{"compound": "Li2CaTiO4", "space_group": "Pmn2_1", "method": "r2SCAN", "energy of formation [eV/atom]": -2.93}
{"compound": "CuNbS2", "space_group": "P6_3mc", "method": "r2SCAN", "energy of formation [eV/atom]": -0.98}
{"compound": "Zr6RhTe2", "space_group": "P-62m", "method": "r2SCAN", "energy of formation [eV/atom]": -0.73}
{"compound": "IrTeI", "space_group": "C2/m", "method": "r²SCAN+rVV10", "energy of formation [eV/atom]": -0.22}
{"compound": "TlLu2Te6", "space_group": "I4/mmm", "method": "vdW-DF-cx", "energy of formation [eV/atom]": -0.75}
{"compound": "Zr3Se4", "space_group": "Cmmm", "method": "PBEsol", "energy of formation [eV/atom]": -1.37}
{"compound": "Y4N2S3", "space_group": "R-3m", "method": "r2SCAN", "energy of formation [eV/atom]": -2.00}
{"compound": "LiPaP2", "space_group": "P2_1/c", "method": "r²SCAN+rVV10", "energy of formation [eV/atom]": -1.03}
{"compound": "Hf3SnC", "space_group": "Pm-3m", "method": "PBEsol", "energy of formation [eV/atom]": -0.50}
{"compound": "CsOH", "space_group": "Cmc21", "method": "r2SCAN", "energy of formation [eV/atom]": -1.41, "expt.": "CsOH (Cmcm): formation enthalpy = -417.2 kJ/mol, or -1.441 eV/atom (298 K)"}
{"compound": "Na2Ba2UO2S4", "space_group": "P-1", "method": "r2SCAN", "energy of formation [eV/atom]": -2.33}
{"compound": "NaZr2N3", "space_group": "Cm", "method": "r2SCAN", "energy of formation [eV/atom]": -1.56}
{"compound": "LiI", "space_group": "P63mc", "method": "PBEsol", "energy of formation [eV/atom]": -1.21, "expt.": "LiI (Fm-3m): formation enthalpy = -64.8 kcal/mol, or -1.41 eV/atom (single crystal, 298 K)"}
{"compound": "LiCdAs", "space_group": "P4/nmm", "method": "r2SCAN", "energy of formation [eV/atom]": -0.45}
{"compound": "Mg2PtSi", "space_group": "P63/mmc", "method": "r2SCAN", "energy of formation [eV/atom]": -0.67}
{"compound": "Sr2WRe2O12", "space_group": "Pba2", "method": "r2SCAN", "energy of formation [eV/atom]": -2.37}
{"compound": "Li3VS4", "space_group": "P-43m", "method": "r²SCAN+rVV10", "energy of formation [eV/atom]": -1.23}
{"compound": "Ba3SnS", "space_group": "Pnma", "method": "r²SCAN+rVV10", "energy of formation [eV/atom]": -1.36}
{"compound": "Ti4InC2S", "space_group": "P-6m2", "method": "r2SCAN", "energy of formation [eV/atom]": -1.10}
{"compound": "Fe2P-type Pt2Ge", "space_group": "P-62m", "method": "r2SCAN", "energy of formation [eV/atom]": -0.36}
{"compound": "ScNiPH", "space_group": "P-6m2", "method": "r2SCAN", "energy of formation [eV/atom]": -1.00}
{"compound": "K2TiGeSe4", "space_group": "Fddd", "method": "r²SCAN+rVV10", "energy of formation [eV/atom]": -1.07}
{"compound": "Ba2Mn2CuAs3", "space_group": "P63/mmc", "method": "r2SCAN", "energy of formation [eV/atom]": -0.91}
{"compound": "LaThH8", "space_group": "P4/mmm", "method": "PBE", "energy of formation [eV/atom]": -0.22}
{"compound": "MgAl2", "space_group": "P-62m", "method": "r2SCAN", "energy of formation [eV/atom]": 0.06}
{"compound": "Cs2CdP2O7", "space_group": "Pnma", "method": "r2SCAN", "energy of formation [eV/atom]": -2.33}
{"compound": "CuNbBr3Cl3", "space_group": "R3", "method": "r2SCAN", "energy of formation [eV/atom]": -1.07}
{"compound": "Ba2TiO4", "space_group": "C2/m", "method": "r2SCAN", "energy of formation [eV/atom]": -3.27, "expt.": "Ba2TiO4 (P21/c): formation enthalpy = -2243 kJ/mol, or -3.321 eV per atom"}
{"compound": "CsHgSbSe3", "space_group": "Cmc2_1", "method": "r²SCAN+rVV10", "energy of formation [eV/atom]": -0.63}
{"compound": "CsTlF4", "space_group": "P4/mmm", "method": "r2SCAN", "energy of formation [eV/atom]": -2.36}
{"compound": "BaRh2B2", "space_group": "I4/mmm", "method": "r2SCAN", "energy of formation [eV/atom]": -0.58}
{"compound": "GeOsS", "space_group": "P21/c", "method": "r2SCAN", "energy of formation [eV/atom]": -0.23}